When YScO$_3$ (No. 73) is calculated with HSE06, the calculated minimum direct band gap is 5.66 eV, the calculated energy gap including spin-orbit interaction is 5.64 eV, the mass per unit volume is 4.53 g/cc and the energy above the convex hull of competing phases is 38 meV atom⁻¹. In experiments on YScO3 (perovskite, Pnma), the density is 4.931 g/cm³ (from unit-cell volume). In experiments on YScO3 (phase not stated), the band gap is 5.8 eV (film, co-sputtered on Ge). When the (100) surface of PdCu$_3$N (No. 221) is calculated with r2SCAN, the surface energy per unit area is 1.43 J m⁻². We ran r2SCAN on Fe10BeSi6 (P-31m) and found that its ΔE$_f$ is -0.22 eV/atom. When Sc$_4$MgRu$_6$As$_6$ (No. 229) is calculated with r2SCAN, the ΔE$_f$ is -0.81 eV/atom. When Ba$_4$PdIn$_2$O$_8$ (No. 139) is calculated with r2SCAN, the net spin moment is 0.00 Bohr magnetons per atom. We ran r2SCAN on Mg2Rh2Al (I4/mmm) and found that its elastic shear modulus is 74 GPa and its E is 177 GPa. When Ba$_{23}$Pt$_{11}$Au$_2$O$_{36}$ (No. 6) is calculated with r2SCAN, the mass per unit volume is 8.15 g/cc, the energy above the convex hull of competing phases is 53 meV atom⁻¹, the E$_{coh}$ is 5.11 eV/atom and the N(E$_F$) is 0.12 per eV per atom. We ran derived from HSE06, and from the study of self-trapping (r²SCAN+rVV10, with the carrier's self-interaction removed), with any spin-orbit correction on TiGe$_2$F$_8$ (No. 7) and found that its calculated E$_g$ (incl. any SOC shift) − STH level depth is 1.23 eV. When CaLa$_3$N (No. 221) is calculated with r²SCAN+rVV10, the ΔE$_f$ is -0.55 eV/atom. When the (10$\bar{1}$3) surface of Ge$_3$TeSe$_2$ (No. 156) is calculated with r²SCAN+D4, the surface energy per unit area is 0.33 J m⁻². We ran r2SCAN on a dilute Cu solute in Ta3C2N (P63/mmc) and found that its enthalpy of solution of Cu is 2.80 eV, its Cu dissolution enthalpy under solute-saturated conditions is 2.80 eV, its volume change per Cu solute atom is -0.2 Å3 and its heat of solution at saturation minus that from the element is 0.00 eV. We ran LAK on A15 Zr$_3$Au and found that its volume is 22.0 A^3/atom. When it is measured, the volume is 20.64 Å³/atom (diffraction). When Ni$_2$PdGe$_2$ (No. 63) is calculated with r2SCAN, the mass per unit volume is 8.41 g/cc, the E$_{coh}$ is 4.46 eV/atom and the N(E$_F$) is 0.267 per eV per atom. When Li$_3$Zn$_2$Be$_2$Al$_3$S$_{10}$ (No. 33) is calculated with r2SCAN, the CB to CB+1 separation ΔE at the CBM k-point is 0.15 eV, the smallest energy separation to the next band among states near the valence band maximum is 0.00 eV, the hole effective mass in the lightest direction is 1.78 mₑ, the hole effective mass in the heaviest direction is 2.01 mₑ, the absolute VBM offset between spin channels is 0.00 eV and the separation ΔE between the top valence band and the next lower band at the hole band edge is 0.03 eV. When ThGa$_3$ (No. 194) is calculated with r2SCAN, the ΔE$_f$ is -0.56 eV/atom. We ran a learned potential, on slabs that it relaxed and DFT didn't on CaFe$_3$B$_2$ (No. 191) and found that its area-weighted surface energy of the Wulff shape (MLIP-relaxed slabs, no DFT relaxation) is 2.06 J m⁻², its surface area share of the dominant form in the equilibrium morphology (slabs relaxed by ML potential, not DFT) is 23 %, its equilibrium morphology flatness from MLFF-optimised slabs without DFT re-optimisation is 1.15, its Wulff shape elongation (MLIP-relaxed slabs, no DFT relaxation) is 1 and its sphericity Ψ of the Wulff construction from slabs optimized with a machine-learned interatomic potential and not with DFT is 0.97.